When tetragonal hafnium diarsenide (HfAs₂) (No. 129) is calculated with r²SCAN, the ΔH_f is -0.8 eV/atom.

We ran r²SCANh on hexagonal ZnHf₄N₃ (No. 194) and found that its theoretical density is 12.61 g/cm3 and its decomposition energy ΔE_d (compound minus competing phases) is 66 meV atom⁻¹.

When tetragonal BaPd₂Sb₂ (No. 129) is calculated with r²SCAN, the net magnetization is 0.0 μB per atom.

We ran r²SCAN on rhombohedral Hf₂ZrC₂ (No. 166) and found that its ΔH_f is -0.9 eV/atom.

We ran r²SCAN+rVV10 on rhombohedral CuGePTe (No. 160) and found that its theoretical density is 5.37 g/cm3, its decomposition energy ΔE_d (compound minus competing phases) is 106 meV atom⁻¹, its cohesive energy E_c is 3.58 eV/atom and its DOS at the Fermi level is 0.29 per eV per atom.

We ran RPA, on RPBE's structures on the orthorhombic Sc₂PtSi₃ (001) surface (No. 38) (sites: 2) and found that its E_ads^RPA(CO) is -1.27 eV.

We ran G0W0 with the Bethe-Salpeter equation (from r²SCAN) on LiInO2 (I41/amd) and found that its G0W0-BSE energy of the first direct exciton is 4.32 eV and its calculated excitonic binding energy entering the optical bandgap is 0.25 eV.

We ran an estimate of Ce³⁺'s light (r²SCAN+U ΔSCF and a learned potential's force constants, scaled to measurement) on cubic lanthanum zirconium oxide (La₂Zr₂O₇) (No. 227) and found that its predicted energy of the 5d–4f luminescence of Ce³⁺ is 3.26 eV.

When NaMg4V3O12 (I-42d) is calculated with r²SCAN+U, the shear modulus is 58 GPa and the tensile modulus is 149 GPa.

When a single nitrogen impurity atom in hexagonal Zr₂Al₃C₄ (No. 194) is calculated with r²SCAN, the ΔH_sol(N on C site) is -2.37 eV, the enthalpy of solution of N substituting for C at the solubility limit is 0.75 eV and the misfit volume of substitutional nitrogen on the carbon sublattice is -2.1 Å³.

We ran r²SCAN on the (10-11) surface of Lu2Rh3Ge (R-3m) and found that its surface energy σ is 1.8 J/m².

We ran r²SCAN on the tetragonal FeCuAl (110) surface (No. 129) and found that its WF is 4.8 eV.